Zn4Sn2SiGeO12 (R3) by PBE+D3(BJ) → conduction-band effective mass 0.21 mₑ
hafnium titanium tungsten nitride (HfTiWN₃) (P3m1) by optB86b-vdW (remark: doubtful: it includes the strain energy of another functional's geometry) → heat of formation -1.31 eV atom⁻¹
ordered W₀.₅Mo₀.₅Al₅ (P312), -1% strain applied along the [112̄0] axis by EAM (force field) → V/N 16.9 Å³ per atom
BaFBr (P4/nmm), with the lattice vectors of SrFBr by DFT-PBEsol → total (electronic + ionic) dielectric constant 6.6
Co-Pt-Ni compound Co₂PtNi₉ (P4/mmm) by MACE-MPA-0 (machine-learned potential) (remark: without LO-TO splitting) → highest optical phonon frequency at Γ 257 cm^-1
bismuth monotelluride (BiTe) (Fm3̄m) by DFT (LDA) → average DOS within approximately ±0.2 eV of the Fermi level 0.750 states/eV per atom
cesium cobalt zinc chloride (Cs₆CoZnCl₁₀) (I4̄2m) by TPSS → highest spin moment of any atom 2.398 Bohr magnetons
WRe2SnTe8 (Pm), at 4 GPa by rev-vdW-DF2 → V/N 24.4 Å³ per atom
InGa3N2Sb2 (Cm) by SCAN → average DOS within approximately ±0.2 eV of the Fermi level 0.254 states/eV per atom
ordered Mg₀.₅Cd₀.₅S (P3m1) by HSE06@PBE → calculated band gap 2.85 eV
BaSrZr2O6 (Pmm2), +1.5% biaxial strain in the (001) plane, other dimensions held by DFT-PBE → strain energy Es 7.218 meV per atom, average in-plane stress (σxx + σyy)/2 (tensile > 0) 4.987 GPa
calcium nitride fluoride (Ca₂NF) (P3̄m1) by DFT-PBE (remark: doubtful) → hole effective mass (harmonic mean over directions) 5.557 mₑ
ordered Ta₀.₂₅Nb₀.₇₅N (Pmm2), -2% biaxial strain parallel to (001) by PET-OMAD-S (machine-learned potential) → strain energy Es 14.79 meV per atom, average in-plane stress (σxx + σyy)/2 (tensile > 0) -11.59 GPa
InGe₂SbSe₅ (P3m1) by DFT (LDA) (remark: doubtful) → conduction-band effective mass 0.32 mₑ
Sr-Pb-Sn compound SrPbSn (P6₃/mmc) by HSEsol (remark: doubtful: the step to a band edge, which was taken from another method's bands, may not hold here) → calculated band gap 0.00 eV
Na₃OI (Pm3̄m), -1.2% biaxial strain parallel to (001) by DFT-PBE (remark: without LO-TO splitting) → highest optical phonon frequency at Γ 319 cm^-1
Pb₂ZnSTe₂ (P3m1) by RPBE → hole effective mass (harmonic mean over directions) 0.548 mₑ
ordered InSe₀.₅S₀.₅, sheet, strained +1.5% along both in-plane axes by DFT (r2SCAN) → hole effective mass (harmonic mean over directions) 3.233 mₑ
ordered RuSn₀.₂₅Si₀.₇₅ (R3) by DFT (r2SCAN) → V/N 14.2 Å³ per atom
erbium thallium selenide (ErTlSe₂) (R3̄m) by DFT-PBEsol (remark: doubtful) → average DOS within approximately ±0.2 eV of the Fermi level 0.939 states/eV per atom, spin polarization P close to the Fermi level -74.91 %
Mg-Pd compound Mg₂Pd (P6₂22) by EAM (force field) (remark: doubtful: it relaxed to a cell whose proportions differ from the given one's by over 8%) → GH 11.98 GPa, VRH Young's modulus 33.70 GPa, single-crystal elastic constant C11 90.71 GPa, single-crystal elastic constant C12 48.89 GPa, single-crystal elastic constant C13 45.73 GPa, single-crystal elastic constant C33 80.98 GPa
10H-SiC (P3m1), +1% uniaxial strain along [0001] by SevenNet-0 (machine-learned potential) → V/N 10.6 Å³ per atom [experimental value: unstrained SiC (P3m1): volume 10.34 Å³/atom (diffraction)]
zirconium(IV) silicate (ZrSiO₄) (Cmmm) by r2SCAN+rVV10 (remark: doubtful: it includes the strain energy of another functional's geometry) → heat of formation -3.19 eV atom⁻¹ [experimental value: ZrSiO4 (zircon, I41/amd): formation enthalpy -2033.4 kJ/mol (298 K)]
scandium copper gallium oxide (ScCu₂GaO₄) (P2/m) by DFT-PBE (remark: without LO-TO splitting) → highest optical phonon frequency at Γ 664 cm^-1
ordered CdSe₀.₂Te₀.₈ (R3m) by AM05 → hole effective mass (harmonic mean over directions) 0.139 mₑ
MgGeO₂ (C2/m) by DFT (r2SCAN) → hole effective mass (harmonic mean over directions) 1.418 mₑ
ordered AlSb₀.₇₅As₀.₂₅ (Amm2) by PBE+D3 → V/N 28.1 Å³ per atom
hexagonal cadmium(II) selenide, -1.2% biaxial strain parallel to (0001) by DFT (r2SCAN) → V/N 28.6 Å³ per atom [experimental value: unstrained CdSe (P63mc): volume 28.05 Å³/atom (diffraction)]
Co-Ni-Al compound CoNiAl₂ (Pm) by DFT-PBE → magnetic moment per atom 0.08 Bohr magnetons per atom
monoclinic zirconium oxide (P2₁/c), +1% biaxial strain parallel to (001) by DFT-PBE (remark: doubtful) → hole effective mass (harmonic mean over directions) 2.401 mₑ
B2 MgSc (Pm3̄m) by DFT (LDA) → V/N 21.7 Å³ per atom
ordered CdS₀.₅Se₀.₅ (Pmn2₁), [100], [010] shear strain component = +3.6% by Stillinger-Weber (force field) → strain energy Es 3.865 meV per atom, τ_shear 1.310 GPa